{"compound": "3C-silicon carbide", "method": "PBEsol", "average electron effective mass [mₑ]": 0.29, "lab value": "electron mass = 0.31 m_e (zincblende)"}
{"compound": "cinnabar-type CdTe", "space_group": "P3121", "system": "+1.5% biaxial strain in the (0001) plane", "method": "Stillinger-Weber (force field)", "atomic volume [Å³ per atom]": 33.0, "lab value": "unstrained CdTe (F-43m): volume = 34.01 Å³/atom (diffraction)"}
{"compound": "rhombohedral Pt₄GeSi₃", "space_group": "R3m", "method": "PBE", "N(E) within ~0.2 eV of E_F [states/eV per atom]": 0.215}
{"compound": "L10 NiPt", "space_group": "P4/mmm", "method": "LDA", "atomic volume [Å³ per atom]": 12.5}
{"compound": "VCoSi", "space_group": "F-43m", "system": "+1% biaxial strain in the (001) plane", "method": "r²SCAN", "remark": "without LO-TO splitting", "highest-frequency Γ mode without LO–TO splitting [cm-1]": 373}
{"compound": "orthorhombic HfMoTi₂O₈", "space_group": "Pmmm", "method": "PET-OMat-S (machine-learned potential)", "lowest optical phonon frequency at Γ (imaginary shown as negative) [cm-1]": -510.2}
{"compound": "MgO", "space_group": "Fm-3m", "system": "-1.6% biaxial strain in the (001) plane", "method": "rigid-ion Morse (force field)", "atomic volume [Å³ per atom]": 9.3, "lab value": "unstrained MgO (Fm-3m): volume = 9.33 Å³/atom (298 K, diffraction)"}
{"compound": "monoclinic HfTaPd₂Si₄", "space_group": "Pm", "system": "biaxially strained by +2% in the (100) plane", "method": "TPSS", "N(E) within ~0.2 eV of E_F [states/eV per atom]": 0.307}
{"compound": "rhombohedral InGaO₃", "space_group": "R3c", "method": "MACE-MPA-0+D3(BJ) (machine-learned potential)", "atomic volume [Å³ per atom]": 11.2, "lab value": "InGaO3 (P63/mmc): volume = 11.42 Å³/atom (diffraction)"}
{"compound": "orthorhombic HfVTi₂Si₄", "space_group": "Pmm2", "method": "TPSS", "N(E) within ~0.2 eV of E_F [states/eV per atom]": 0.533}
{"compound": "InAl2N3", "space_group": "P3m1", "method": "PBEsol", "average electron effective mass [mₑ]": 0.19}
{"compound": "tetragonal SrMn₂BiO₆", "space_group": "I4mm", "method": "PBEsol+U", "calculated electronic band gap [eV]": 0.00}
{"compound": "CaFe2O4-type CaCo₂O₄", "system": "-0.5% axial strain in the [100] direction", "method": "PBEsol", "average electron effective mass [mₑ]": 1.47}
{"compound": "orthorhombic SnSi₇", "space_group": "Pmm2", "system": "under 2 GPa pressure", "method": "WC", "remark": "doubtful: the gap is so narrow that the bands may be crossed or inverted", "calculated minimum direct band gap [eV]": 0.248}
{"compound": "tetragonal BaSrZr₂O₆", "space_group": "P4/mmm", "system": "under 12 GPa pressure", "method": "HSE06@PBE", "calculated minimum direct band gap [eV]": 5.483}
{"compound": "In2Al5PAs6", "space_group": "Cm", "system": "+1.8% shear strain between [100] and [010]", "method": "r²SCAN", "calculated minimum direct band gap [eV]": 1.703}
{"compound": "trigonal Pt₂Ga₃", "space_group": "P-3m1", "method": "PBE", "ρλ product along [001] [10⁻¹⁶ Ω m²]": 27.20}
{"compound": "tetragonal Sr₂TiRuO₆", "space_group": "P4/mmm", "system": "under 2 GPa pressure", "method": "AM05", "remark": "doubtful", "N(E) within ~0.2 eV of E_F [states/eV per atom]": 0.365, "maximum atom-resolved spin moment [μ_B]": 0.000}
{"compound": "ZnSe (zinc selenide)", "method": "PBE0", "calculated electronic band gap [eV]": 2.84, "lab value": "band gap = 2.7 eV (zincblende, 298 K)"}
{"compound": "BiGaO3", "space_group": "R3c", "method": "LDA", "atomic volume [Å³ per atom]": 11.7}
{"compound": "cubic zirconium dioxide", "space_group": "Fm-3m", "method": "LDA", "calculated minimum direct band gap [eV]": 3.603, "lab value": "ZrO2 (monoclinic, P21/c): smallest direct gap = 5.3 eV (electron energy loss spectroscopy)"}
{"compound": "ScGaO3", "space_group": "Pm-3m", "method": "PBE0", "calculated minimum direct band gap [eV]": 4.312}
{"compound": "rhombohedral Zr₆NbN₇", "space_group": "R-3m", "method": "PBEsol", "atomic volume [Å³ per atom]": 11.6}
{"compound": "Sr2Mn6As5", "space_group": "I4/mmm", "method": "PBE", "formation energy [eV per atom]": -0.47}